[G0W0@HSE06] NiN2O2F4 (space group P-1), start: HSE06: band gap by G0W0 from HSE06 = 3.96 eV, least direct gap within one spin by G0W0 from HSE06 = 3.96 eV, splitting of the conduction edge between the spins by G0W0 from HSE06 = 0.00 eV, splitting of the valence edge between the spins by G0W0 from HSE06 = 0.00 eV
[G0W0@HSE06] MgHgNi2O4 (space group P-3m1), start: HSE06: band gap by G0W0 from HSE06 = 2.17 eV, least direct gap within one spin by G0W0 from HSE06 = 2.39 eV, splitting of the conduction edge between the spins by G0W0 from HSE06 = 0.00 eV, splitting of the valence edge between the spins by G0W0 from HSE06 = 0.00 eV
[G0W0@HSE06] LiCuMnGeO4 (space group I-4), start: HSE06: band gap by G0W0 from HSE06 = 2.19 eV, least direct gap within one spin by G0W0 from HSE06 = 2.36 eV, splitting of the conduction edge between the spins by G0W0 from HSE06 = 0.00 eV, splitting of the valence edge between the spins by G0W0 from HSE06 = 0.00 eV
[G0W0@HSE06] trirutile-type NiSb2O6, start: HSE06: band gap by G0W0 from HSE06 = 3.54 eV, least direct gap within one spin by G0W0 from HSE06 = 3.54 eV, splitting of the conduction edge between the spins by G0W0 from HSE06 = 0.00 eV, splitting of the valence edge between the spins by G0W0 from HSE06 = 0.00 eV [experiment: NiSb2O6 (tetragonal trirutile, P42/mnm): band gap = 3.2 eV (powder, nanostructure, UV-vis absorption)]